Simulation summary

## Ru$_2$Cu in No. 164
PET-OMat-S (machine-learned potential) results
volume: 13 Å³/atom

## ordered Hg$_{0.5}$Zn$_{0.5}$Se$_{0.5}$S$_{0.5}$ in No. 160, superlattice, 2/2 stacking
PBEsol+D3 results
volume: 24 Å³/atom

## ordered AlAs$_{0.5}$P$_{0.5}$ in No. 115
GFN1-xTB (tight binding) results
volume: 21 Å³/atom

## PdBrCl in No. 9, superlattice, 1/1 stacking
rev-vdW-DF2 results
volume: 25 Å³/atom

## Ga$_4$PAsBiSb in No. 8, superlattice, 2/2 stacking
DFT-PBEsol results
volume: 26 Å³/atom

## NbC in No. 187
WC results
volume: 11 Å³/atom
expt.: NbC (Fm-3m): volume = 11.16 Å³/atom (diffraction)

## Sc$_2$TaNbAuAg in No. 8, superlattice, 2/2 stacking
DFT-PBE results
volume: 19 Å³/atom

## RuSi$_2$ in No. 225
DFT-PBE results
volume: 16 Å³/atom

## ordered Zn$_{0.5}$Hg$_{0.5}$S$_{0.5}$Te$_{0.5}$ in No. 156
PET-OMat-S (machine-learned potential) results
volume: 28 Å³/atom

## BaSrCl4 in Pmmn, 2 + 2 superlattice
DFT (LDA) results
volume: 28 Å³/atom

## Cr3Si-type Zr$_3$Hg
DFT-PBEsol results
volume: 21 Å³/atom
expt.: volume = 21.48 Å³/atom (diffraction)

## CoCu in No. 129, superlattice, 2/2 stacking
PET-OMat-S (machine-learned potential) results
volume: 11 Å³/atom

## Ga4N2AsP in Pm, 1 + 1 superlattice
PET-OMAD-S (machine-learned potential) results
volume: 16 Å³/atom

## BAlSbAs in Pc, 2 + 2 superlattice
PET-OMat-S (machine-learned potential) results
volume: 21 Å³/atom

## ordered Ga$_{1.5}$Al$_{0.5}$NP in No. 8
DFT (LDA) results
volume: 15 Å³/atom

## ordered ZrMo$_{0.5}$W$_{0.5}$N$_2$ in No. 187, superlattice, 3/3 stacking
PET-MAD-S 1.6 (machine-learned potential) results
volume: 13 Å³/atom

## K2Cd2PSb in P3m1
PET-OMAD-S (machine-learned potential) results
volume: 34 Å³/atom

## Zr$_2$TaTiSi$_4$ in No. 6, superlattice, 1/1 stacking
PET-MAD-S 1.6 (machine-learned potential) results
volume: 16 Å³/atom

## 3C-GaP
GFN1-xTB (tight binding) results
volume: 23 Å³/atom
expt.: volume = 20.24 Å³/atom (diffraction)

## HfZr$_2$MoC$_4$ in No. 8
optB88-vdW results
volume: 13 Å³/atom

## ThPS in P4/nmm
DFT-r2SCAN results
volume: 22 Å³/atom

## ThNBr in P4/nmm
PET-MAD-S 1.6 (machine-learned potential) results
volume: 22 Å³/atom

## AgCuSn in I4/mmm
DFT-r2SCAN results
volume: 18 Å³/atom

## Hf5Ti5Nb2 in Pm, 1 + 1 superlattice
DFT-PBE results
volume: 20 Å³/atom

## ordered Zn$_{0.5}$Cd$_{0.5}$Se$_{0.5}$Te$_{0.5}$ in No. 25, superlattice, 1/1 stacking
PET-OMat-S (machine-learned potential) results
volume: 30 Å³/atom

## ZrTiSe4 in P-3m1, 2 + 2 superlattice
DFT (LDA) results
volume: 22 Å³/atom
expt.: ZrTiSe4 (P2/m): volume = 23.13 Å³/atom (diffraction)

## ordered Mo$_{0.5}$W$_{0.5}$B$_4$ in No. 59, superlattice, 2/2 stacking
DFT-r2SCAN results
volume: 9 Å³/atom

## TiSeS in P-3m1, 2 + 2 superlattice
r2SCAN+D3(BJ) results
volume: 20 Å³/atom

## AgPd in No. 156, superlattice, 4/4 stacking
EAM (force field) results
volume: 16 Å³/atom

## ordered Sn$_{0.5}$Ge$_{0.5}$S$_{0.25}$Se$_{0.25}$Te$_{0.5}$ in No. 6, superlattice, 4/4 stacking
DFT (LDA) results
volume: 26 Å³/atom

## LaYO3 in P3m1, 1 + 1 superlattice
PET-OMat-S+D3(BJ) (machine-learned potential) results
volume: 15 Å³/atom

## ScInN2 in P3m1, 3 + 3 superlattice
PET-OMAD-S (machine-learned potential) results
volume: 15 Å³/atom